DFT results

PBEsol run on BaPbAu₂As₂ (#164), biaxially strained by +1.6% in the (11-20) plane finished: volume = 25.0 Å3/atom
PBEsol+DMFT run on MgMoMn₂B₄ (#47) finished: max. long-lived d moment (PM state) = 0.737 Bohr magnetons, largest instantaneous d-shell magnetic moment = 2.039 Bohr magnetons, m*/m_band = 1.756
PBEsol run on AuCuO (P21/m), -1% biaxial strain in the (100) plane finished: volume = 14.7 Å3/atom
PBEsol run on U₂Pd₂Sn (#127) finished: N(E) within ~0.2 eV of EF = 3.042 states/eV per atom, spin polarisation near the Fermi level = 75.83 %, largest atomic spin magnetic moment = 1.841 Bohr magnetons; vs experiment: ordered moment 2 μB (for U, 10 K, neutron diffraction)